DFT results

Within r2SCAN, the (110) surface of MgZrCo2 (Fm-3m) (6.5 Å film) is found to have a mean distance to the nearest neighbour of 2.550 Å, a distance between the film's outermost nuclei of 4.845 Å and a shortest distance between two atoms of 2.487 Å.
SbNS (P2_1/c, No. 14) was studied in HSE06+D3(BJ), where its hole mass (harmonic mean over directions) equals 0.398 m_e.
YAlC (110) (Cmcm, No. 63) (t_film = 13.0 Å) was studied in r²SCAN+SOC, where its density of states within about 0.2 eV of the Fermi level equals 0.445 states/eV per atom.
Within HSE06, a substitutional cadmium impurity at the copper site (Cd_Cu) in CaCuO2 (P4/mmm, No. 123) (substitution level 1/8) is found to have a substitution energy of 0.19 eV.
Within PBEsol, Ni2SeTe2 (001) (P-1, No. 2) (t_film = 5.0 Å) is found to have a density of states within about 0.2 eV of the Fermi level of 0.924 states/eV per atom.
Within PBEsol, TaNb3Cr3 (P6mm, No. 183) is found to have an energy of formation of 0.03 eV per atom.
Within r2SCAN, a substitutional gold impurity at the nickel site (Au_Ni) in PdNiGe (P4/nmm, No. 129) (substitution level 1/8) is found to have a density of states within about 0.4 eV of the Fermi level of 0.314 states/eV per atom.
BeTi (Pm-3m, No. 221) was studied in HSE06, where its calculated gap between filled and empty levels equals 0.000 eV.
Within r2SCAN, a substitutional bromine impurity at the sulfur site (Br_S) (5-fold site) in BaLaAgS3 (Cmcm, No. 63) (substitution level 1/18) is found to have a lattice constant a of 4.261 Å, a lattice constant b of 13.87 Å, a lattice constant c of 10.82 Å, a mean distance from the doped site to its nearest neighbour of 2.862 Å and a change in volume per atom of 0.729 %.
Within PBEsol, Cr4ZnC2P (11-20) (P-6m2, No. 187) (t_film = 5.7 Å) is found to have a surface energy of 2.53 J/m².
Within OFR2, Ti8Pd2CoCu (C2/m, No. 12) (remark: doubtful: it includes the strain energy of another functional's geometry) is found to have an energy of mixing from Ti4PdCu and Ti4PdCo in the Cmmm structure of 5.973 meV/atom.
ordered Mg0.5Hg0.5S (11-20) (R-3m, No. 166) (t_film = 3.9 Å) was studied in HSE06, where its electron affinity equals 3.25 eV.
Zn substituting for Ga (site 2 of 3) in Ca2PtPd3Ga4 (C222) (1 in 12) was studied in r2SCAN (remark: doubtful: it includes the strain energy of another functional's geometry), where its substitution energy equals 0.27 eV.
Within PBEsol, ScRhAs (P-62m, No. 189) is found to have a volume of 16.0 Å³ per atom.
A substitutional copper impurity at the zinc site (Cu_Zn) (next to 4 Te) in ordered Hg0.5Zn0.5Se0.5Te0.5 (P-4m2, No. 115) (substitution level 1/8) was studied in r2SCAN, where its substitution energy equals 1.04 eV.
Within r2SCAN, a substitutional cobalt impurity at the titanium site (Co_Ti) in n = 2 Ruddlesden–Popper Sr3Ti2O7 (substitution level 1/4) is found to have a lattice constant a of 3.874 Å, a lattice constant c of 20.24 Å, a mean distance from the doped site to its 6 nearest neighbours of 1.900 Å and a change in volume per atom of -2.452 %.
ordered LaGa0.8Al0.2 (P4/mmm, No. 123) was studied in MACE-MPA-0 (machine-learned potential), where its elastic constant C44 equals 36.69 GPa, its Poisson's ratio (Hill average) equals 0.302, its longitudinal speed of sound in a polycrystal equals 3.644 km/s, its transverse speed of sound in a polycrystal equals 1.942 km/s and its elastic Debye temperature equals 215.7 K.
Within HSE06, a substitutional gold impurity at the cadmium site (Au_Cd) in ordered Cd0.5Hg0.5Te (I-42d, No. 122) (substitution level 1/8) (remark: doubtful) is found to have a net spin moment of the cell of 0.250 μB and a largest spin moment on one atom of 0.036 μB.
Neutral antisite tin on the mercury sublattice (Sn_Hg) in SnHgSe2 (R3m, No. 160) (28-site supercell, all Δμ = 0 relative to the elemental phases) was studied in r²SCAN+D3(BJ), where its defect formation energy equals -1.54 eV.
Within HSE06, a substitutional mercury impurity at the cadmium site (Hg_Cd) in rock-salt CdSe (substitution level 1/16) (remark: doubtful) is found to have a density of states within about 0.4 eV of the Fermi level of 0.043 states/eV per atom.
In3As2P (Cmc2_1, No. 36) was studied in PET-OMat-S+D3(BJ) (machine-learned potential), where its longitudinal speed of sound in a polycrystal equals 4.159 km/s, its transverse speed of sound in a polycrystal equals 2.255 km/s and its elastic Debye temperature equals 248.1 K.
A substitutional sulfur impurity at the selenium site (S_Se) (next to 1 Mg and 3 Sc) in MgYSc4Se8 (R3m, No. 160) (substitution level 1/16) was studied in MS-B86bl, where its density of states within about 0.4 eV of the Fermi level equals 0.502 states/eV per atom.
Within r2SCAN, a slab model of the (100) surface of PdAuAg (roughly 9 angstroms thick, using the ordered phase's crystallographic axes) is found to have a work function of 4.91 eV.
Within HSE06, ordered Ba0.5Ca0.5IrO4 (C2, No. 5) is found to have a net moment of 0.17 μB per atom.
ordered Mg0.8Zn0.2In (110) (P4/mmm, No. 123) (t_film = 6.7 Å) was studied in PET-OMat-S (machine-learned potential), where its surface energy equals 0.47 J/m².
Within r²SCAN+D4, a substitutional gold impurity at the zinc site (Au_Zn) (site 4 of 4) in ordered Cd0.5Zn0.5Se0.875Te0.125 (Pm, No. 6) (substitution level 1/8) (remark: doubtful: the moment doesn't fit the electron count, so bands are partly filled on this k-mesh) is found to have a calculated widest gap near the Fermi level of 0.806 eV and a calculated gap between filled and empty levels of 0.000 eV.
LaMn2GeSi (I4mm) was studied in PBEsol, where its lattice constant a equals 3.980 Å, its lattice constant c equals 10.70 Å, its density equals 6.849 g/cm³, its mean distance to the nearest neighbour equals 2.515 Å and its shortest distance between two atoms equals 2.344 Å.
Within sX-LDA, the (110) surface of Ag2SiAs2 (I-42d) (7.2 Å film) is found to have a calculated band gap of 1.28 eV.
Within TASK, a substitutional hafnium impurity at the zirconium site (Hf_Zr) in Ti3Zr2C2N3 (C2/m, No. 12) (x_Hf = 16.7%) is found to have a density of states within about 0.4 eV of the Fermi level of 0.297 states/eV per atom.
Within r2SCAN, neutral antisite palladium on the indium sublattice (Pd_In) (next to 5 In and 6 Pd) in PdIn (C2/m, No. 12) (cell size N_atoms = 30) is found to have a density of states within about 0.4 eV of the Fermi level of 0.381 states/eV per atom.
In the lab, LaPO4 (P21/c) shows an optical gap of 8.0 eV (host exciton creation energy near 10 K). LaPO4 (P6_222, No. 180) was studied in r2SCAN, where its calculated widest gap near the Fermi level equals 5.562 eV and its calculated gap between filled and empty levels equals 5.562 eV.
Within r2SCAN, a neutral uranium monovacancy (V_U) in Cs2UO2Cl4 (C2/m, No. 12) (36-site supercell, all Δμ = 0 relative to the elemental phases) (remark: doubtful: it includes the strain energy of another functional's geometry) is found to have a defect formation energy of 16.21 eV.